Computed values

Crystal; Symmetry; Case; Theory; Remark; Result; expt.
orthorhombic K2MnS2; Ibam; -; GGA-PBE; not the ground state; highest spin moment of any atom 4.061 μ_B; ordered moment 2.279 μB (orthorhombic K2MnS2 type, single crystal, for Mn, 4 K, single-crystal neutron diffraction)
tetragonal spinel Mn3O4; -; -; r2SCAN+rVV10; not the ground state; highest spin moment of any atom 3.972 μ_B; ordered moment 3.17 μB (hausmannite, for Mn, 29 K, octahedral B' site)
monoclinic MnP2SnS6; C2; two-dimensional crystal, 2-layer slab; rev-vdW-DF2; -; highest spin moment of any atom 4.207 μ_B; -
monoclinic ordered Hf0.5Ti0.5O2; C2/m; V_Hf^{×} defect, supercell size: 36 atoms; GGA-PBE; -; highest spin moment of any atom 0.366 μ_B; -
wurtzite CdS; P63mc; Au_Cd defect, biaxial ε∥ = -0.8% on (0001), doping level 1/18; GGA-PBE; -; highest spin moment of any atom 0.226 μ_B; -
rhombohedral Sr2LaFeO6; R-3; -; GGA-PBE; -; highest spin moment of any atom 2.433 μ_B; -
Li2VAlO4; P2/m; -; GGA-PBE; -; highest spin moment of any atom 1.798 μ_B; -
monoclinic Gd4O4SeS; P2/m; -; PBE0; -; highest spin moment of any atom 6.850 μ_B; -
Hf3ZrSe8; P2/m; neutral Hf vacancy (site 3 of 3), 24-atom cell; DFT-LDA; -; highest spin moment of any atom 0.000 μ_B; -
VCrBr5Cl; -; two-dimensional crystal; HSE; -; highest spin moment of any atom 3.071 μ_B; -
Bi2MnAlO6; R3; -; r²SCAN; -; highest spin moment of any atom 3.718 μ_B; -
cubic perovskite KMnF3; Pm-3m; -; GGA-PBEsol; -; highest spin moment of any atom 4.367 μ_B; ordered moment 5.1 μB (perovskite, for Mn, neutron diffraction)
Al4SbAs3; P-43m; neutral Sb vacancy, 32-atom cell; PBEsol+D3(BJ); -; highest spin moment of any atom 0.140 μ_B; -
monoclinic Li6GeMoO8; P2; Mo_Li^{×} defect (site 5 of 6), supercell size: 32 atoms; GGA-PBE; doubtful; highest spin moment of any atom 0.794 μ_B; -
Ti2Cl3I2Br; Pm; -; optB88-vdW; -; "highest spin moment of any atom 0.000 μ_B; formation energy referenced to the Pm phases of Ti2Cl3I3 and Ti2Cl3Br3 4.816 meV/atom"; -
Na17CdSb6; P-62m; -; DFT-LDA; doubtful; highest spin moment of any atom 0.000 μ_B; -